First-principles data

compound; space group; case; functional; remark; result; experiment
CdMgO3Zn; #8; -; LDA; -; "average nearest-neighbor distance around Zn (CN = 4) 1.959 angstrom; average nearest-neighbor distance around Cd (CN = 4) 2.171 angstrom"; -
AuCdSn2; -; (10-10) film, about 12 Å thick (on the ordered crystal's own axes); PBEsol; -; WF 4.15 eV; -
(100) CGe5 surface; #44; 3.8 Å thin film; RPBE; -; VBM depth below vacuum 4.59 eV; -
I2Li4O; #139; freestanding sheet, 2 layers thick; r2SCAN+rVV10; -; VBM depth below vacuum 6.29 eV; -
1T-HfSe2; -; -; PBE+D3(BJ); -; "a 3.719 angstrom; cell length c 6.086 angstrom"; a = 3.733, c = 6.146 Å (C6)
GeSb4SnTe8; #8; -; PET-OMat-S+D3(BJ) (machine-learned potential); -; heat of formation -0.15 eV/atom; -
CdHgTe2; P3m1; (11-20) surface, 9.2 Å film; PBEsol; -; surface formation energy 0.19 J m⁻²; -
CaPbTe2; #166; -; PET-OMat-S (machine-learned potential); -; "G_Hill 21.20 GPa; VRH-averaged elastic modulus E 53.38 GPa; elastic stiffness constant C11 61.77 GPa; elastic stiffness constant C12 19.00 GPa; elastic stiffness constant C13 28.14 GPa; elastic stiffness constant C33 58.44 GPa"; -
BiNbC2; R3m; sheet, 2 layers; PBE+D3(BJ); -; cleavage energy Ecl 0.60 J m⁻²; -
In4AlAs5; Cm; -; PBE; -; shortest nearest-neighbor distance 2.489 angstrom; -
HfN4Si2; #122; -; GFN1-xTB (tight binding); doubtful: it relaxed to a cell whose proportions differ from the given one's by over 8%; V/N 11.6 Å3/atom; -
rutile O2Sn; #136; -; PBEsol; -; "a 4.762 angstrom; cell length c 3.206 angstrom"; a = 4.74, c = 3.19 Å (rutile)
(111) In3Lu surface; #221; 10.3 Å thin film; PBE+D3; -; WF 4.02 eV; -
MoP; #194; -; PET-MAD-S 1.6 (machine-learned potential); -; V/N 14.4 Å3/atom; MoP (P-6m2): volume = 14.35 Å³/atom (diffraction)
B4ThW; #65; -; PBEsol; -; N(E) within ~0.4 eV of EF 0.311 states/eV per atom; -
C2GaV; #186; Hg_Ga, dopant: Hg, 25%; r2SCAN; -; calculated electronic gap between occupied and empty levels 0.000 eV; -
YInSSe2; -; sheet; PW91; doubtful; electron affinity χ 5.27 eV; -
(11-20) As2Ga2InSb surface; #156; 6.4 Å thin film; LDA; -; VBM depth below vacuum 5.15 eV; -
InAlN2; I-42d; (110) surface, 5.0 Å film; PBE; -; VBM depth below vacuum 4.98 eV; -
Cd8Hg3S2Se10Zn; #1; -; r2SCAN; -; V/N 27.9 Å3/atom; -
GaInSe2; #164; freestanding sheet, 3 layers thick; PBE+D3(BJ); -; "average distance from each atom to its closest neighbor 2.573 angstrom; vertical distance between the top and bottom atoms 21.54 angstrom; mean layer spacing 8.207 angstrom"; -
(001) α-F2Pb surface; -; 11.5 Å thin film; HSE06@PBE; -; VBM depth below vacuum 7.35 eV; -
CaPd2As2; I4/mmm; (100) surface, 8.6 Å film; r2SCAN; doubtful; N(E) within ~0.2 eV of EF 0.407 states/eV per atom; -
HfTiSiGe; Pmmm; -; PBEsol; -; "a 3.747 angstrom; unit cell dimension b 3.810 angstrom; cell length c 4.552 angstrom; density 8.359 g/cm3; average distance from each atom to its closest neighbor 2.672 angstrom; average nearest-neighbor distance around Ti (CN = 12) 2.862 angstrom"; -